Simulation summary

compound, space group, observed, functional, orientationally averaged coefficient of linear thermal expansion α_L at 300 K from fully quasiharmonic r²SCAN calculations [×10⁻⁶ K⁻¹], "absolute ratio of negative- to positive-Grüneisen mode contributions to thermal expansion at 300 K, calculated with r²SCAN [%]"
Gd3GaO6, #36, "linear thermal expansion coefficient = 9.76 10⁻⁶/K (polycrystal, 298 to 1273 K, high-temperature X-ray diffraction)", r2SCAN, 8.9, 0.00